Calculated properties

hexagonal LiRh [P-6m2], (11-20) surface, 7.9 Å film | PBE | work function: 3.44 eV
tetragonal Co2NiSi6 [I4/mmm], (100) surface, 7.6 Å film | r2SCAN+rVV10 | work function: 5.14 eV
orthorhombic AgCu2Sn [Ama2], (100) surface, 8.9 Å film | PBE | work function: 4.51 eV
monoclinic VSn2S6 [C2/m], isolated sheet, 1 layer | PBE+D3(BJ) | work function: 6.00 eV
tetragonal WSi2 [I4/mmm], (001) surface, 15.7 Å film | PBE | work function: 4.49 eV [expt.: WSi2 (I4/mmm): work function 4.62 eV]
orthorhombic ordered Zr0.5Ti0.5Si [Pmn2_1], (100) surface, 7.5 Å film | PBE | work function: 3.72 eV
hexagonal Ta2N [P-31m], (10-10) surface, 13.7 Å film | r2SCAN | work function: 4.15 eV
orthorhombic ordered Sb0.5PAs0.5Ga [Imm2], (100) surface, 7.8 Å film | PBE | work function: 4.87 eV
monoclinic PtNiGe2 [P2_1/m], (010) surface, 3.6 Å film | PBEsol | work function: 4.95 eV
rhombohedral NiAl [R-3m], (10-10) surface, 4.7 Å film | PBEsol | work function: 4.41 eV [expt.: NiAl (CsCl structure (B2), Pm-3m): work function 4.81 eV ((110) face, photoemission low-energy cutoff)]
rhombohedral LaY [R3m], (11-20) surface, 3.7 Å film | PBE | work function: 2.75 eV
rhombohedral PbTl2GeTe2 [R3m], isolated sheet, 2 layers | LDA | work function: 5.05 eV
Hf3Ge2 [P4/mbm], (100) surface, 7.1 Å film | PBEsol | work function: 3.96 eV
GeCrTe3, neutral Cr vacancy in a sheet, 30-atom cell | r2SCAN (remark: doubtful) | work function: 5.41 eV
trigonal HfTi2N3 [P-3m1], (10-10) surface, 10.6 Å film | PBEsol | work function: 4.09 eV
HfSeTe [P3m1], sheet, 2 layers | vdW-DF-cx (remark: doubtful) | work function: 4.98 eV
BeAlB [F-43m], (110) surface, 8.7 Å film | PBE+D3(BJ) | work function: 4.53 eV
In [I-43d], (001) surface, 3.9 Å film | r2SCAN | work function: 4.41 eV [expt.: In (tetragonal, I4/mmm): work function 4.12 eV]
VNbC2 [P4/mmm], (110) surface, 8.7 Å film | PBE | work function: 3.82 eV
Ni5Ag2 [C2/m], (100) surface, 10.2 Å film | PBE | work function: 4.70 eV
pyrite-type CoTe2, (110) surface, 8.9 Å film | LDA | work function: 4.93 eV
tetragonal Co2B [I4/mcm], (101) surface, 6.4 Å film | PBEsol | work function: 4.82 eV
Li2GaPTe, film with its surfaces parallel to the (110) planes, about 10 Å thick (on the ordered crystal's own axes), with Ag for the outermost Li | r2SCAN | work function: 4.81 eV
monoclinic Bi2Pd, (110) surface, 8.2 Å film | PBE | work function: 4.13 eV
orthorhombic Mn2GaB [Pmn2_1], (010) surface, 6.5 Å film | PBEsol | work function: 4.51 eV
B1 InN, (110) surface, 9.8 Å film | PBE | work function: 4.28 eV
2H graphite (C), isolated sheet, 1 layer | MS2 (remark: doubtful) | work function: 4.04 eV [expt.: C (bilayer graphene on H-terminated SiC, P63/mmc): work function 4.92 eV (few layers, 2 layers, frequency-modulated Kelvin probe force microscopy)]
orthorhombic ordered Zr0.5Ti0.5Si2 [Amm2], (010) surface, 3.6 Å film | LDA | work function: 4.72 eV
ZrGa2-type TiAl2, (100) surface, 9.8 Å film | r2SCAN+D3(BJ)-ATM | work function: 4.23 eV
hexagonal AuCuSn2 [P-6m2], (11-20) surface, 10.6 Å film | r2SCAN | work function: 4.41 eV
tetragonal LaPd2Sb2 [P4/nmm], (100) surface, 9.3 Å film | PBE | work function: 4.06 eV
rhombohedral CoNiSi4 [R-3m], (11-20) surface, 3.8 Å film | LDA | work function: 4.81 eV